DFT results

cubic InN, Er-for-In substitution, on 1 of 16 sublattice sites by GGA-PBEsol → lattice parameter along the a axis 4.997 Å, average distance from the impurity site to the 4 nearest atoms 2.201 Å, relative change in mean atomic volume 0.600 %
V$_8$Sn, slab cut parallel to the (101) plane, ~12 Å slab cut parallel to the {310} planes of the cubic parent structure by GGA-PBEsol → lattice parameter along the a axis 9.070 Å, length of lattice vector b 9.565 Å, mean nearest-neighbour distance 2.432 Å, thickness t measured between outermost atomic centres 9.961 Å
Fe3Co2 (space group I4/mmm) by r²SCAN → lattice parameter along the a axis 2.835 Å, c-axis length 14.30 Å
Ba5Ga (space group P4/mmm), La substituting for Ba (site 2 of 3), 1 in 20 by GGA-PBEsol → lattice parameter along the a axis 4.108 Å, c-axis length 16.92 Å, average distance from the impurity site to the 5 nearest atoms 3.209 Å, relative change in mean atomic volume -2.287 %
YCuZnAl2 (space group I4mm) by r²SCAN → lattice parameter along the a axis 4.065 Å, c-axis length 10.65 Å
Ga$_7$P$_4$As$_3$ (space group Imm2), Al-for-Ga substitution (AlGa) (next to 3 As and 1 P), 1/14 substitution by r²SCAN → lattice parameter along the a axis 3.920 Å, length of lattice vector b 27.46 Å, c-axis length 5.539 Å, average distance from the impurity site to the 4 nearest atoms 2.417 Å, relative change in mean atomic volume 0.080 %
Y2Si2O7 (space group P21/m), Ta substituting for Y, 1 in 8 by HSE06 → lattice parameter along the a axis 5.032 Å, length of lattice vector b 8.023 Å, c-axis length 7.310 Å, average distance from the impurity site to the 7 nearest atoms 2.264 Å, relative change in mean atomic volume -1.431 %
MgHg4STe4 (space group Imm2) by r²SCAN → lattice parameter along the a axis 4.551 Å, length of lattice vector b 4.574 Å, c-axis length 31.52 Å, density 6.929 g/cm3, mean nearest-neighbour distance 2.741 Å, shortest interatomic distance 2.515 Å
NbIr (space group Pmma), Hf substituting for Nb (site 1 of 2), 1 in 12 by r²SCAN → lattice parameter along the a axis 13.75 Å, length of lattice vector b 2.877 Å, c-axis length 4.846 Å, average distance from the impurity site to the 12 nearest atoms 2.853 Å, relative change in mean atomic volume 0.736 %
LiNbO3-type LiTaO$_3$, vanadium-for-Ta substitution, 1/14 substitution by HSE06 → lattice parameter along the a axis 5.128 Å, c-axis length 13.76 Å, average distance from the impurity site to the 6 nearest atoms 1.916 Å, relative change in mean atomic volume -0.593 %
stannite Cu2ZnGeSe4 (space group I-42m), Sn substituting for Se, 1 in 16 by r²SCAN → lattice parameter along the a axis 5.595 Å, c-axis length 11.30 Å, average distance from the impurity site to the 4 nearest atoms 2.609 Å, relative change in mean atomic volume 1.535 %
Ca3Ni2Zn2Sb4 (space group P-3m1) by r²SCAN → lattice parameter along the a axis 4.329 Å, c-axis length 16.17 Å
FePtPdCu (space group I-4m2), Co substituting for Pd, 1 in 8 by r²SCAN → lattice parameter along the a axis 3.944 Å, c-axis length 6.927 Å, average distance from the impurity site to the 12 nearest atoms 2.637 Å, relative change in mean atomic volume -0.863 %
VMo$_2$TaS$_8$ (space group P$\bar{6}$m2) by rVV10 → lattice parameter along the a axis 3.256 Å, c-axis length 24.55 Å
Mg$_3$Cd$_2$HgTe$_6$ (space group P3m1) by r²SCAN → lattice parameter along the a axis 4.613 Å, c-axis length 22.50 Å
NaCa$_2$TlI$_6$ (space group Amm2), Cl-for-I substitution (ClI) (site 1 of 4), 1/18 substitution by r²SCAN → lattice parameter along the a axis 11.37 Å, length of lattice vector b 4.521 Å, c-axis length 14.96 Å, average distance from the impurity site to the 4 nearest atoms 3.069 Å, relative change in mean atomic volume -1.657 %
chalcopyrite CuGaSe$_2$, Zr-for-Cu substitution (ZrCu), 1/8 substitution by r²SCAN → lattice parameter along the a axis 5.679 Å, c-axis length 11.27 Å, average distance from the impurity site to the 4 nearest atoms 2.621 Å, relative change in mean atomic volume 4.096 %
Ti$_3$Sn (space group Pm$\bar{3}$m), Be-for-Sn substitution (BeSn), 1/8 substitution by r²SCAN → lattice parameter along the a axis 4.125 Å, average distance from the impurity site to the 12 nearest atoms 2.822 Å, relative change in mean atomic volume -2.143 %
GdCu2In, (110) film, about 9 Å thick by GGA-PBEsol → lattice parameter along the a axis 4.647 Å, length of lattice vector b 6.572 Å, mean nearest-neighbour distance 2.753 Å, thickness t measured between outermost atomic centres 7.545 Å
Mg$_3$Y$_3$PdGa$_2$ (space group P31m) by r²SCAN → lattice parameter along the a axis 7.339 Å, c-axis length 4.296 Å
D03 Fe$_3$Ga, Ge-for-Ga substitution (GeGa), 1/8 substitution by r²SCAN → lattice parameter along the a axis 5.788 Å, average distance from the impurity site to the 8 nearest atoms 2.501 Å, relative change in mean atomic volume -0.338 %
CrRh$_2$Se$_4$ (space group P$\bar{1}$) by r²SCAN → lattice parameter along the a axis 3.669 Å, length of lattice vector b 6.510 Å, c-axis length 6.695 Å
HgZn$_2$SSe$_2$ (space group Cm) by GGA-PBEsol → lattice parameter along the a axis 6.957 Å, length of lattice vector b 4.018 Å, c-axis length 10.01 Å, density 6.187 g/cm3, mean nearest-neighbour distance 2.423 Å, Se–neighbour distance averaged over the 4 closest atoms 2.528 Å
BaIn$_2$Te$_4$ (space group P4/nbm) by r²SCAN → lattice parameter along the a axis 8.682 Å, c-axis length 7.191 Å
PbSnTe$_2$, slab cut parallel to the (11$\bar{2}$0) plane, ~9 Å slab cut parallel to the {110} planes of the cubic parent structure by GGA-PBEsol → lattice parameter along the a axis 7.793 Å, length of lattice vector b 14.95 Å, mean nearest-neighbour distance 2.993 Å, thickness t measured between outermost atomic centres 7.096 Å
In$_4$GaPAs$_4$ (space group Cm) by r²SCAN → lattice parameter along the a axis 13.99 Å, length of lattice vector b 4.227 Å, c-axis length 10.36 Å
Ni$_5$Al$_2$Ge (space group C2/m), Si-for-Al substitution (SiAl), 1/8 substitution by r²SCAN → lattice parameter along the a axis 5.232 Å, length of lattice vector b 5.233 Å, c-axis length 7.137 Å, average distance from the impurity site to the 12 nearest atoms 2.489 Å, relative change in mean atomic volume -0.584 %
BN (space group P$\bar{6}$m2), Au-for-B substitution (AuB) (site 1 of 2), 5.56% Au doping by r2SCAN+rVV10 → lattice parameter along the a axis 2.515 Å, c-axis length 6.980 Å, average distance from the impurity site to the 3 nearest atoms 2.111 Å, relative change in mean atomic volume 8.532 %
ZrPt$_3$Al$_2$ (space group P6$_3$/mmc), Zn-for-Al substitution (ZnAl), 1/12 substitution by r²SCAN → lattice parameter along the a axis 4.280 Å, c-axis length 12.21 Å, average distance from the impurity site to the 7 nearest atoms 2.638 Å, relative change in mean atomic volume -0.116 %
BaRu$_2$O$_6$ (space group P$\bar{3}$1m) by r²SCAN → lattice parameter along the a axis 5.294 Å, c-axis length 5.480 Å
Fr$_2$WOCl$_5$ (space group I4mm), S-for-O substitution (SO), 1/4 substitution by r²SCAN → lattice parameter along the a axis 7.288 Å, c-axis length 10.72 Å, average distance from the dopant site to its nearest neighbor 2.145 Å, relative change in mean atomic volume 0.636 %
Dion–Jacobson CsBiNb2O7 by r²SCAN → lattice parameter along the a axis 11.54 Å, length of lattice vector b 5.418 Å, c-axis length 5.495 Å [observed: a = 11.37, b = 5.422, c = 5.496 Å (295 K, powder XRD, on the paper's own axes)]